Simulation summary

formula; symmetry; system; lab value; method; calculated min. direct gap [eV]
yttrium orthotantalate; No. 115; at 7.5 GPa; YTaO4 (C2/c) at ambient pressure: band gap = 5.0 eV (transmittance); GLLB-SC; 5.113
PbAu2GeO4; No. 23; -; -; LDA+U; 1.317
W2MoSe2Te4; P3m1; -; -; HSE06 hybrid DFT; 0.634
Hg2CdSeTe2; No. 156; -; -; PBE0; 0.701
AlB5N6; No. 156; at 3 GPa; -; DFT (PBEsol); 4.410
Cs2SnBr4I2; No. 139; on the lattice of Cs2SnCl4I2; Cs2SnBr4I2 (alloy, Fm-3m): band gap = 1.63 eV (film, from diffuse reflectance spectra); HSE06 hybrid DFT; 1.690
SnPb4Se4Te; No. 160; -; SnPb4Se4Te (alloy, Fm-3m): band gap = 0.14 eV (300 K, handbook value); rev-vdW-DF2; 0.262
rubidium hexachlorotellurate(IV); No. 225; on the lattice of Rb2TeBr6; -; vdW-DF-cx; 2.792
post-aragonite calcium carbonate; -; at 2 GPa; -; rMGGAC; 5.417
CdZn5Se4Te2; P31m; on the lattice of MgZn5Se4Te2; -; r2SCAN meta-GGA; 1.494
C4H3IN2; P21/c; on the lattice of C4H3BrN2; -; r²SCAN+D3(BJ); 2.823
Se; C2221; -; Se (P3221): smallest direct gap = 1.95 eV (at an unstated temperature); GW (G0W0@PBE); 1.921
Si2CN4; No. 41; -3% biaxial strain in the (010) plane; -; DD-r²SCANH; 7.240
Cs2PtC6N6; P-31m; -; -; evGW@r²SCAN; 10.36
In2Ga2GeO8; No. 12; -1% biaxial strain in the (001) plane; -; r2SCAN meta-GGA; 2.300
Sr2SnO4; P42/ncm; +1.2% biaxial strain in the (001) plane; unstrained Sr2SnO4 (Cmce): optical gap = 4.6 eV (roughly, at an unstated temperature, by optical absorption); OFR2; 2.901
Sr2Ca2SbBiO; No. 107; -; -; HSE06 hybrid DFT; 1.533
CsTaI6; No. 12; -; -; DD-RSH-CAM; 2.589
ordered Mg0.2Cd0.8S0.6Te0.1Se0.3; No. 6; at 4 GPa; -; HSE06 hybrid DFT; 1.872
KMgCuTe2; No. 13; -; -; HSE06 hybrid DFT; 2.839
rosiaite (lead metaantimonate); -; -; -; rMS-RPBEl; 2.781
Ag2InBr5; No. 63; -; -; HSE06 hybrid DFT; 2.270
Pb7STe6; No. 166; at 8 GPa; -; r2SCAN meta-GGA; 0.609
C3H12GaN; No. 160; at 8 GPa; -; HSE06+D3; 6.856